{"compound": "ZnGa₂GeN₄", "space_group": "I4̄2m", "system": "temperature: 300, grain: 20", "method": "Boltzmann equation in r2SCAN", "average κ_L at room temperature (BTE, r2SCAN) [W m⁻¹ K⁻¹]": 88.60, "smallest eigenvalue of the κ_L tensor at room temperature (r2SCAN-BTE) [W m⁻¹ K⁻¹]": 86.96, "κ_L,max/κ_L,min at room temperature (r2SCAN, BTE)": 1.06, "r2SCAN Boltzmann-equation mean phonon linewidth relative to frequency at room temperature [%]": 0.39, "proportion of κ_L due to wave-like phonon tunnelling at room temperature (Boltzmann equation, r2SCAN) [%]": 0.20, "r2SCAN orientationally averaged lattice thermal conductivity κ_lat for 20 nm grains at room temperature [W m⁻¹ K⁻¹]": 11.1}
{"compound": "Cs2Cd2Te3", "space_group": "C2/c", "system": "temperature: 300", "method": "Boltzmann equation in r2SCAN+rVV10", "average κ_L at room temperature (BTE, r2SCAN) [W m⁻¹ K⁻¹]": 0.42, "smallest eigenvalue of the κ_L tensor at room temperature (r2SCAN-BTE) [W m⁻¹ K⁻¹]": 0.35, "κ_L,max/κ_L,min at room temperature (r2SCAN, BTE)": 1.34, "mean phonon Γ/ω (r2SCAN+vdW, 300 K) [%]": 3.8, "relative coherence contribution to the lattice thermal conductivity at room temperature (dispersion-corrected r2SCAN) [%]": 32}
{"compound": "magnesium bromide", "space_group": "P3̄m1", "system": "temperature: 300", "method": "Boltzmann equation in r2SCAN+rVV10", "average κ_L at room temperature (BTE, r2SCAN) [W m⁻¹ K⁻¹]": 4.46, "smallest eigenvalue of the κ_L tensor at room temperature (r2SCAN-BTE) [W m⁻¹ K⁻¹]": 0.95, "ratio of the largest to the smallest principal lattice thermal conductivity at room temperature in r2SCAN with van der Waals interactions": 6.6, "mean phonon Γ/ω (r2SCAN+vdW, 300 K) [%]": 4.2, "proportion of κ_L due to wave-like phonon tunnelling at room temperature (Boltzmann equation, r2SCAN) [%]": 2.00}
{"compound": "Sn₁₇Ge₆", "space_group": "I4̄3m", "system": "temperature: 300", "method": "Boltzmann equation in r2SCAN", "average κ_L at room temperature (BTE, r2SCAN) [W m⁻¹ K⁻¹]": 7.48, "smallest eigenvalue of the κ_L tensor at room temperature (r2SCAN-BTE) [W m⁻¹ K⁻¹]": 7.48, "κ_L,max/κ_L,min at room temperature (r2SCAN, BTE)": 1.00, "r2SCAN Boltzmann-equation mean phonon linewidth relative to frequency at room temperature [%]": 0.84, "proportion of κ_L due to wave-like phonon tunnelling at room temperature (Boltzmann equation, r2SCAN) [%]": 2.07}
{"compound": "BeAlSiO₃N", "space_group": "P2₁/m", "system": "temperature: 300, grain: 20", "method": "Boltzmann equation in r2SCAN", "average κ_L at room temperature (BTE, r2SCAN) [W m⁻¹ K⁻¹]": 78.33, "smallest eigenvalue of the κ_L tensor at room temperature (r2SCAN-BTE) [W m⁻¹ K⁻¹]": 53.44, "κ_L,max/κ_L,min at room temperature (r2SCAN, BTE)": 2.33, "r2SCAN Boltzmann-equation mean phonon linewidth relative to frequency at room temperature [%]": 0.36, "proportion of κ_L due to wave-like phonon tunnelling at room temperature (Boltzmann equation, r2SCAN) [%]": 0.31, "r2SCAN orientationally averaged lattice thermal conductivity κ_lat for 20 nm grains at room temperature [W m⁻¹ K⁻¹]": 17.5}
{"compound": "HgCd₂ZnSb₄", "space_group": "Pc", "system": "temperature: 300", "method": "Boltzmann equation in r2SCAN", "average κ_L at room temperature (BTE, r2SCAN) [W m⁻¹ K⁻¹]": 0.67, "smallest eigenvalue of the κ_L tensor at room temperature (r2SCAN-BTE) [W m⁻¹ K⁻¹]": 0.58, "κ_L,max/κ_L,min at room temperature (r2SCAN, BTE)": 1.30, "r2SCAN Boltzmann-equation mean phonon linewidth relative to frequency at room temperature [%]": 4.90, "proportion of κ_L due to wave-like phonon tunnelling at room temperature (Boltzmann equation, r2SCAN) [%]": 18.50}
{"compound": "MgCdSb₂", "space_group": "P2₁/c", "system": "temperature: 300", "method": "Boltzmann equation in r2SCAN+rVV10", "average κ_L at room temperature (BTE, r2SCAN) [W m⁻¹ K⁻¹]": 1.63, "smallest eigenvalue of the κ_L tensor at room temperature (r2SCAN-BTE) [W m⁻¹ K⁻¹]": 1.50, "κ_L,max/κ_L,min at room temperature (r2SCAN, BTE)": 1.19, "r2SCAN Boltzmann-equation mean phonon linewidth relative to frequency at room temperature [%]": 3.29, "proportion of κ_L due to wave-like phonon tunnelling at room temperature (Boltzmann equation, r2SCAN) [%]": 7.53}
{"compound": "antimony telluride", "space_group": "P6₃mc", "system": "temperature: 300", "method": "Boltzmann equation in r2SCAN+rVV10", "average κ_L at room temperature (BTE, r2SCAN) [W m⁻¹ K⁻¹]": 1.45, "smallest eigenvalue of the κ_L tensor at room temperature (r2SCAN-BTE) [W m⁻¹ K⁻¹]": 0.50, "κ_L,max/κ_L,min at room temperature (r2SCAN, BTE)": 3.88, "r2SCAN Boltzmann-equation mean phonon linewidth relative to frequency at room temperature [%]": 3.40, "proportion of κ_L due to wave-like phonon tunnelling at room temperature (Boltzmann equation, r2SCAN) [%]": 11.00, "measured": "Sb2Te3 (R-3m): thermal conductivity 0.04 W/(cm K) (300 K)"}
{"compound": "ZrNb3O6", "space_group": "R-3", "system": "temperature: 300, grain: 50", "method": "Boltzmann equation in r2SCAN", "average κ_L at room temperature (BTE, r2SCAN) [W m⁻¹ K⁻¹]": 12.27, "smallest eigenvalue of the κ_L tensor at room temperature (r2SCAN-BTE) [W m⁻¹ K⁻¹]": 11.49, "κ_L,max/κ_L,min at room temperature (r2SCAN, BTE)": 1.20, "r2SCAN Boltzmann-equation mean phonon linewidth relative to frequency at room temperature [%]": 0.95, "proportion of κ_L due to wave-like phonon tunnelling at room temperature (Boltzmann equation, r2SCAN) [%]": 1.97, "r2SCAN orientationally averaged lattice thermal conductivity κ_lat for 50 nm grains at room temperature [W m⁻¹ K⁻¹]": 4.2}
{"compound": "CdBe₄Te₅", "space_group": "P4̄m2", "system": "temperature: 300", "method": "Boltzmann equation in r2SCAN+rVV10", "average κ_L at room temperature (BTE, r2SCAN) [W m⁻¹ K⁻¹]": 10.72, "minimum over directions of the lattice thermal conductivity (LTC) at room temperature using r²SCAN with a dispersion correction [W m⁻¹ K⁻¹]": 3.88, "ratio of the largest to the smallest principal lattice thermal conductivity at room temperature in r2SCAN with van der Waals interactions": 3.6, "mean phonon Γ/ω (r2SCAN+vdW, 300 K) [%]": 0.6, "proportion of κ_L due to wave-like phonon tunnelling at room temperature (Boltzmann equation, r2SCAN) [%]": 1.39}
{"compound": "AgGaGeSiP4", "space_group": "I-4", "system": "temperature: 300, grain: 50", "method": "Boltzmann equation in r2SCAN", "average κ_L at room temperature (BTE, r2SCAN) [W m⁻¹ K⁻¹]": 18.02, "smallest eigenvalue of the κ_L tensor at room temperature (r2SCAN-BTE) [W m⁻¹ K⁻¹]": 16.26, "κ_L,max/κ_L,min at room temperature (r2SCAN, BTE)": 1.16, "r2SCAN Boltzmann-equation mean phonon linewidth relative to frequency at room temperature [%]": 0.78, "proportion of κ_L due to wave-like phonon tunnelling at room temperature (Boltzmann equation, r2SCAN) [%]": 0.40, "r2SCAN orientationally averaged lattice thermal conductivity κ_lat for 50 nm grains at room temperature [W m⁻¹ K⁻¹]": 4.4}
{"compound": "K₂Ba₄Sn₇Sb₂O₂₄", "space_group": "P1̄", "system": "temperature: 300", "method": "Boltzmann equation in r2SCAN", "average κ_L at room temperature (BTE, r2SCAN) [W m⁻¹ K⁻¹]": 3.52, "smallest principal value of the lattice thermal conductivity tensor at room temperature calculated with the r²SCAN functional [W m⁻¹ K⁻¹]": 1.79, "κ_L,max/κ_L,min (r2SCAN, 300 K)": 2.9, "mean phonon Γ/ω (r2SCAN, 300 K) [%]": 1.9, "proportion of κ_L due to wave-like phonon tunnelling at room temperature (Boltzmann equation, r2SCAN) [%]": 9.20}
{"compound": "Ag2ZnPtO4", "space_group": "P-31m", "system": "temperature: 300, grain: 50", "method": "Boltzmann equation in r2SCAN", "average κ_L at room temperature (BTE, r2SCAN) [W m⁻¹ K⁻¹]": 9.91, "smallest eigenvalue of the κ_L tensor at room temperature (r2SCAN-BTE) [W m⁻¹ K⁻¹]": 9.73, "κ_L,max/κ_L,min at room temperature (r2SCAN, BTE)": 1.06, "r2SCAN Boltzmann-equation mean phonon linewidth relative to frequency at room temperature [%]": 1.94, "proportion of κ_L due to wave-like phonon tunnelling at room temperature (Boltzmann equation, r2SCAN) [%]": 3.39, "r2SCAN orientationally averaged lattice thermal conductivity κ_lat for 50 nm grains at room temperature [W m⁻¹ K⁻¹]": 4.4}
{"compound": "ReB₂S₄", "space_group": "P1̄", "system": "temperature: 300", "method": "Boltzmann equation in r2SCAN+rVV10", "average κ_L at room temperature (BTE, r2SCAN) [W m⁻¹ K⁻¹]": 58.31, "mean phonon Γ/ω (r2SCAN+vdW, 300 K) [%]": 0.3, "proportion of κ_L due to wave-like phonon tunnelling at room temperature (Boltzmann equation, r2SCAN) [%]": 1.00}
{"compound": "Sr4Dy4AgCu2AuTe6Se6", "space_group": "Pm", "system": "temperature: 300", "method": "Boltzmann equation in r2SCAN+rVV10", "average κ_L at room temperature (BTE, r2SCAN) [W m⁻¹ K⁻¹]": 0.69, "smallest eigenvalue of the κ_L tensor at room temperature (r2SCAN-BTE) [W m⁻¹ K⁻¹]": 0.52, "κ_L,max/κ_L,min at room temperature (r2SCAN, BTE)": 1.81, "mean phonon Γ/ω (r2SCAN+vdW, 300 K) [%]": 4.4, "relative coherence contribution to the lattice thermal conductivity at room temperature (dispersion-corrected r2SCAN) [%]": 29}
{"compound": "Lu3Au3Sb4", "space_group": "I-43d", "system": "temperature: 300", "method": "Boltzmann equation in r2SCAN", "average κ_L at room temperature (BTE, r2SCAN) [W m⁻¹ K⁻¹]": 0.99, "smallest eigenvalue of the κ_L tensor at room temperature (r2SCAN-BTE) [W m⁻¹ K⁻¹]": 0.99, "κ_L,max/κ_L,min at room temperature (r2SCAN, BTE)": 1.00, "r2SCAN Boltzmann-equation mean phonon linewidth relative to frequency at room temperature [%]": 1.93, "proportion of κ_L due to wave-like phonon tunnelling at room temperature (Boltzmann equation, r2SCAN) [%]": 12.03}
{"compound": "Cs₄SiTe₄", "space_group": "P4̄3n", "system": "temperature: 300", "method": "Boltzmann equation in r2SCAN+rVV10", "average κ_L at room temperature (BTE, r2SCAN) [W m⁻¹ K⁻¹]": 0.38, "smallest eigenvalue of the κ_L tensor at room temperature (r2SCAN-BTE) [W m⁻¹ K⁻¹]": 0.38, "κ_L,max/κ_L,min at room temperature (r2SCAN, BTE)": 1.00, "mean phonon Γ/ω (r2SCAN+vdW, 300 K) [%]": 4.8}
{"compound": "α-germanium nitride", "system": "temperature: 300", "method": "Boltzmann equation in r2SCAN", "average κ_L at room temperature (BTE, r2SCAN) [W m⁻¹ K⁻¹]": 45.78, "smallest eigenvalue of the κ_L tensor at room temperature (r2SCAN-BTE) [W m⁻¹ K⁻¹]": 39.06, "κ_L,max/κ_L,min at room temperature (r2SCAN, BTE)": 1.52, "r2SCAN Boltzmann-equation mean phonon linewidth relative to frequency at room temperature [%]": 0.21, "proportion of κ_L due to wave-like phonon tunnelling at room temperature (Boltzmann equation, r2SCAN) [%]": 0.79}
{"compound": "aluminum tantalate", "space_group": "I4₁md", "system": "temperature: 300", "method": "Boltzmann equation in r2SCAN", "average κ_L at room temperature (BTE, r2SCAN) [W m⁻¹ K⁻¹]": 10.87, "smallest eigenvalue of the κ_L tensor at room temperature (r2SCAN-BTE) [W m⁻¹ K⁻¹]": 10.64, "κ_L,max/κ_L,min at room temperature (r2SCAN, BTE)": 1.03, "r2SCAN Boltzmann-equation mean phonon linewidth relative to frequency at room temperature [%]": 1.88, "proportion of κ_L due to wave-like phonon tunnelling at room temperature (Boltzmann equation, r2SCAN) [%]": 4.38, "measured": "AlTaO4 (C2/m): thermal conductivity 3.9 W/(m K) (polycrystal, 94.5% dense, 298 K, laser flash with DSC heat capacity)"}
{"compound": "BeGa₂O₄", "space_group": "I4̄2d", "system": "temperature: 300", "method": "Boltzmann equation in r2SCAN", "average κ_L at room temperature (BTE, r2SCAN) [W m⁻¹ K⁻¹]": 24.52, "smallest eigenvalue of the κ_L tensor at room temperature (r2SCAN-BTE) [W m⁻¹ K⁻¹]": 23.98, "κ_L,max/κ_L,min at room temperature (r2SCAN, BTE)": 1.07, "r2SCAN Boltzmann-equation mean phonon linewidth relative to frequency at room temperature [%]": 0.63, "proportion of κ_L due to wave-like phonon tunnelling at room temperature (Boltzmann equation, r2SCAN) [%]": 1.48}
{"compound": "phenakite-type Be₂GeO₄", "system": "temperature: 300", "method": "Boltzmann equation in r2SCAN", "average κ_L at room temperature (BTE, r2SCAN) [W m⁻¹ K⁻¹]": 31.48, "smallest principal value of the lattice thermal conductivity tensor at room temperature calculated with the r²SCAN functional [W m⁻¹ K⁻¹]": 26.7, "κ_L,max/κ_L,min at room temperature (r2SCAN, BTE)": 1.54, "r2SCAN Boltzmann-equation mean phonon linewidth relative to frequency at room temperature [%]": 0.41, "proportion of κ_L due to wave-like phonon tunnelling at room temperature (Boltzmann equation, r2SCAN) [%]": 1.72}
{"compound": "Ba₄Ca₂Sn₉O₂₄", "space_group": "C2/m", "system": "temperature: 300", "method": "Boltzmann equation in r2SCAN", "average κ_L at room temperature (BTE, r2SCAN) [W m⁻¹ K⁻¹]": 5.14, "mean phonon Γ/ω (r2SCAN, 300 K) [%]": 1.6, "proportion of κ_L due to wave-like phonon tunnelling at room temperature (Boltzmann equation, r2SCAN) [%]": 7.53}
{"compound": "half-Heusler HfIrSb", "space_group": "F-43m", "system": "temperature: 300", "method": "Boltzmann equation in r2SCAN", "average κ_L at room temperature (BTE, r2SCAN) [W m⁻¹ K⁻¹]": 21.92, "smallest eigenvalue of the κ_L tensor at room temperature (r2SCAN-BTE) [W m⁻¹ K⁻¹]": 21.92, "κ_L,max/κ_L,min at room temperature (r2SCAN, BTE)": 1.00, "r2SCAN Boltzmann-equation mean phonon linewidth relative to frequency at room temperature [%]": 0.27, "proportion of κ_L due to wave-like phonon tunnelling at room temperature (Boltzmann equation, r2SCAN) [%]": 0.31}
{"compound": "CsGe₇P₁₅", "space_group": "R3m", "system": "temperature: 300", "method": "Boltzmann equation in r2SCAN+rVV10", "average κ_L at room temperature (BTE, r2SCAN) [W m⁻¹ K⁻¹]": 7.08, "smallest eigenvalue of the κ_L tensor at room temperature (r2SCAN-BTE) [W m⁻¹ K⁻¹]": 6.78, "κ_L,max/κ_L,min at room temperature (r2SCAN, BTE)": 1.13, "r2SCAN Boltzmann-equation mean phonon linewidth relative to frequency at room temperature [%]": 0.42, "proportion of κ_L due to wave-like phonon tunnelling at room temperature (Boltzmann equation, r2SCAN) [%]": 3.44}
{"compound": "MgZnO₂", "space_group": "R3̄m", "system": "temperature: 300", "method": "Boltzmann equation in r2SCAN", "average κ_L at room temperature (BTE, r2SCAN) [W m⁻¹ K⁻¹]": 11.51, "smallest principal value of the lattice thermal conductivity tensor at room temperature calculated with the r²SCAN functional [W m⁻¹ K⁻¹]": 10.0, "κ_L,max/κ_L,min at room temperature (r2SCAN, BTE)": 1.23, "r2SCAN Boltzmann-equation mean phonon linewidth relative to frequency at room temperature [%]": 2.80, "proportion of κ_L due to wave-like phonon tunnelling at room temperature (Boltzmann equation, r2SCAN) [%]": 4.00}
{"compound": "Cu₂AuVSe₄", "space_group": "P4̄2m", "system": "temperature: 300", "method": "Boltzmann equation in r2SCAN", "average κ_L at room temperature (BTE, r2SCAN) [W m⁻¹ K⁻¹]": 2.36, "smallest eigenvalue of the κ_L tensor at room temperature (r2SCAN-BTE) [W m⁻¹ K⁻¹]": 2.17, "κ_L,max/κ_L,min at room temperature (r2SCAN, BTE)": 1.13, "r2SCAN Boltzmann-equation mean phonon linewidth relative to frequency at room temperature [%]": 2.41, "proportion of κ_L due to wave-like phonon tunnelling at room temperature (Boltzmann equation, r2SCAN) [%]": 2.41}
{"compound": "La₂GaSbO₇", "space_group": "Imma", "system": "temperature: 300", "method": "Boltzmann equation in r2SCAN", "average κ_L at room temperature (BTE, r2SCAN) [W m⁻¹ K⁻¹]": 3.32, "smallest principal value of the lattice thermal conductivity tensor at room temperature calculated with the r²SCAN functional [W m⁻¹ K⁻¹]": 3.00, "κ_L,max/κ_L,min at room temperature (r2SCAN, BTE)": 1.26, "r2SCAN Boltzmann-equation mean phonon linewidth relative to frequency at room temperature [%]": 3.60, "proportion of κ_L due to wave-like phonon tunnelling at room temperature (Boltzmann equation, r2SCAN) [%]": 16.00}
{"compound": "Ta₂SiO₆", "space_group": "P4₂/mnm", "system": "temperature: 300, grain: 20", "method": "Boltzmann equation in r2SCAN", "average κ_L at room temperature (BTE, r2SCAN) [W m⁻¹ K⁻¹]": 26.26, "smallest eigenvalue of the κ_L tensor at room temperature (r2SCAN-BTE) [W m⁻¹ K⁻¹]": 24.86, "κ_L,max/κ_L,min at room temperature (r2SCAN, BTE)": 1.17, "r2SCAN Boltzmann-equation mean phonon linewidth relative to frequency at room temperature [%]": 0.84, "proportion of κ_L due to wave-like phonon tunnelling at room temperature (Boltzmann equation, r2SCAN) [%]": 1.08, "r2SCAN orientationally averaged lattice thermal conductivity κ_lat for 20 nm grains at room temperature [W m⁻¹ K⁻¹]": 6.9}
{"compound": "As₂Te₂Se", "space_group": "P2₁/c", "system": "temperature: 300", "method": "Boltzmann equation in r2SCAN+rVV10", "average κ_L at room temperature (BTE, r2SCAN) [W m⁻¹ K⁻¹]": 1.06, "smallest eigenvalue of the κ_L tensor at room temperature (r2SCAN-BTE) [W m⁻¹ K⁻¹]": 0.38, "κ_L,max/κ_L,min at room temperature (r2SCAN, BTE)": 4.65, "r2SCAN Boltzmann-equation mean phonon linewidth relative to frequency at room temperature [%]": 1.64, "proportion of κ_L due to wave-like phonon tunnelling at room temperature (Boltzmann equation, r2SCAN) [%]": 7.75}
{"compound": "calcium magnesium oxide", "space_group": "R3̄m", "system": "temperature: 300, grain: 20", "method": "Boltzmann equation in r2SCAN", "average κ_L at room temperature (BTE, r2SCAN) [W m⁻¹ K⁻¹]": 14.79, "smallest eigenvalue of the κ_L tensor at room temperature (r2SCAN-BTE) [W m⁻¹ K⁻¹]": 14.05, "κ_L,max/κ_L,min at room temperature (r2SCAN, BTE)": 1.16, "r2SCAN Boltzmann-equation mean phonon linewidth relative to frequency at room temperature [%]": 1.76, "proportion of κ_L due to wave-like phonon tunnelling at room temperature (Boltzmann equation, r2SCAN) [%]": 1.99, "r2SCAN orientationally averaged lattice thermal conductivity κ_lat for 20 nm grains at room temperature [W m⁻¹ K⁻¹]": 7.4}
{"compound": "cinnabar-type mercury selenide", "space_group": "P3₁21", "system": "temperature: 300", "method": "Boltzmann equation in r2SCAN+rVV10", "average κ_L at room temperature (BTE, r2SCAN) [W m⁻¹ K⁻¹]": 0.62, "smallest eigenvalue of the κ_L tensor at room temperature (r2SCAN-BTE) [W m⁻¹ K⁻¹]": 0.54, "κ_L,max/κ_L,min at room temperature (r2SCAN, BTE)": 1.44, "r2SCAN Boltzmann-equation mean phonon linewidth relative to frequency at room temperature [%]": 4.42, "proportion of κ_L due to wave-like phonon tunnelling at room temperature (Boltzmann equation, r2SCAN) [%]": 15.75, "measured": "HgSe (F-43m): thermal conductivity 0.01 W/(cm K) (300 K, lattice part)"}
{"compound": "GaPON2", "space_group": "Cc", "system": "temperature: 300, grain: 20", "method": "Boltzmann equation in r2SCAN", "average κ_L at room temperature (BTE, r2SCAN) [W m⁻¹ K⁻¹]": 25.19, "smallest eigenvalue of the κ_L tensor at room temperature (r2SCAN-BTE) [W m⁻¹ K⁻¹]": 20.31, "κ_L,max/κ_L,min at room temperature (r2SCAN, BTE)": 1.48, "r2SCAN Boltzmann-equation mean phonon linewidth relative to frequency at room temperature [%]": 0.84, "proportion of κ_L due to wave-like phonon tunnelling at room temperature (Boltzmann equation, r2SCAN) [%]": 0.39, "r2SCAN orientationally averaged lattice thermal conductivity κ_lat for 20 nm grains at room temperature [W m⁻¹ K⁻¹]": 5}